Computed values

formula & space group & case & lab value & functional & remark & result \\
\hline
Fr4RbBr5 & Immm & (100) surface, 10.2 Å film & - & r2SCAN+rVV10 & - & calculated min. direct gap 4.139 eV \\
SrAu3 & R-3m & (11-20) surface, 11.7 Å film & - & TM & - & average DOS within approximately ±0.2 eV of the Fermi level 0.353 states/eV per atom \\
orthorhombic Ti-Rh-Al compound TiRh$_{6}$Al$_{5}$(010) surface & Cmmm, #65 & film 12.6 angstroms in thickness & - & r2SCAN & - & avg. NN distance r$_{NN}$ 2.542 angstrom; vertical distance between the film's topmost and bottommost nuclei 10.77 angstrom; smallest interatomic separation 2.477 angstrom \\
hexagonal dihafnium sulfide (Hf$_{2}$S) & P6$_{3}$/mmc, #194 & magnesium incorporated on the hafnium sublattice, 1-in-16 replacement & - & r2SCAN+rVV10 & - & energy of substitution 0.7 eV \\
InGeTe3 & P-31m & sheet, 4 layers & - & HSE06+D3(BJ) & - & calculated energy gap 1.2 eV \\
Zr3Ti3NbN7 & R3m & - & - & r2SCAN & - & ΔH$_{f}$ -1.8 eV atom⁻¹ \\
orthorhombic MgLaNO(100) surface & Pca2$_{1}$, #29 & film 11.4 angstroms in thickness & - & r2SCAN & - & ionization potential (IP) 3.6 eV \\
monoclinic ScSb$_{5}$Se$_{3}$Te$_{6}$ & Cm, #8 & - & - & r2SCAN+D3(BJ) & - & ΔH$_{f}$ -0.4 eV atom⁻¹ \\
A15 Ta$_{3}$Sn & - & bismuth incorporated on the tin sublattice, doped with 12.5% bismuth & - & PBEsol & - & average DOS within approximately ±0.4 eV of the Fermi level 0.945 states/eV per atom \\
monoclinic indium gallium aluminum oxide (InGa$_{2}$AlO$_{6}$) & C2/c, #15 & - & - & sX-LDA & - & calculated energy gap 3.7 eV \\
rhombohedral cobalt rhodium fluoride (CoRhF$_{6}$) & R$\bar{3}$, #148 & (11$\bar{2}$0) surface plane, film 12.4 angstroms in thickness & - & HSE06 & - & electron affinity (EA) 7.8 eV \\
tetragonal sodium silver chloride (Na$_{2}$AgCl$_{3}$) & I4/mmm, #139 & neutral sodium-site vacancy, supercell size: 30 atoms, reference: pure elements & - & LDA & doubtful: it includes the strain energy of another functional's geometry & formation energy 3.8 eV \\
ScHfZrAl3 & Imm2 & - & - & r2SCAN & - & density ρ 5.761 g/cm³; avg. NN distance r$_{NN}$ 2.966 angstrom; unit cell dimension a 4.272 angstrom; lattice parameter b 8.334 angstrom; c lattice constant 12.81 angstrom; average distance d$_{avg}$ from Zr to the 12 nearest atoms 2.994 angstrom \\
monoclinic rubidium sodium zinc sulfide (RbNaZnS$_{2}$) & C2/c, #15 & - & - & PBEsol & without LO-TO splitting & highest phonon wavenumber at q = 0 (without LO–TO splitting) 326 cm^-1 \\
rhombohedral Fe-Ni compound Fe$_{2}$Ni$_{5}$ & R$\bar{3}$m, #166 & gold incorporated on the nickel sublattice (next to 12 Ni), doped with 20% gold & - & PBEsol & - & average DOS within approximately ±0.4 eV of the Fermi level 1.138 states/eV per atom; spin polarization around the Fermi energy -53.46 %; total spin moment m$_{s}$ of the cell 7.672 μB; maximum spin magnetic moment on a single atom 2.642 μB \\
CaPtGa & P-6m2 & neutral Pt-on-Ga antisite, 36-atom cell, from the pure elements & - & PBEsol & - & formation energy 0.3 eV \\
Ba3SrTa2O9 & P-3m1 & - & Ba3SrTa2O9 (P63/mmc): volume = 16.34 Å³/atom (diffraction) & r2SCAN & - & volume per atom 16 Å³/atom \\
hexagonal Mg-La-Cu compound MgLaCu$_{2}$ & P6$_{3}$/mmc, #194 & - & - & PBEsol & - & average DOS within approximately ±0.2 eV of the Fermi level 0.801 states/eV per atom \\
monoclinic lanthanum platinum selenide (La$_{6}$PtSe$_{5}$) & C2/m, #12 & (010) surface plane, film 6.4 angstroms in thickness & - & r2SCAN+SOC & doubtful: it includes the strain energy of another functional's geometry & surface energy per unit area 0.9 J/m² \\
MnPt4Ni5 & P4/m & - & - & PBEsol & - & transverse sound velocity v$_{t}$ of the polycrystalline aggregate 2.535 km/s; Debye temperature (elastic) 363.2 K \\
tetragonal Sc-Ir-Zn compound Sc$_{3}$Ir$_{2}$Zn & P4/mmm, #123 & - & - & PBEsol & - & ΔH$_{f}$ -0.8 eV atom⁻¹ \\
hexagonal La$_{3}$RhZn$_{3}$SnGe & P$\bar{6}$, #174 & - & - & PET-MAD-S 1.6 (machine-learned potential) & - & transverse sound velocity v$_{t}$ of the polycrystalline aggregate 2.115 km/s; Debye temperature (elastic) 246.4 K \\
orthorhombic Pd-Cu-Al compound Pd$_{6}$CuAl$_{2}$(001) surface & Fmmm, #69 & film 6.1 angstroms in thickness & - & HSE06 & - & work function φ 4.7 eV \\
platinum tantalum selenide (PtTa$_{2}$Se$_{6}$) & - & two-dimensional structure & - & r2SCAN & - & work function φ 5.1 eV \\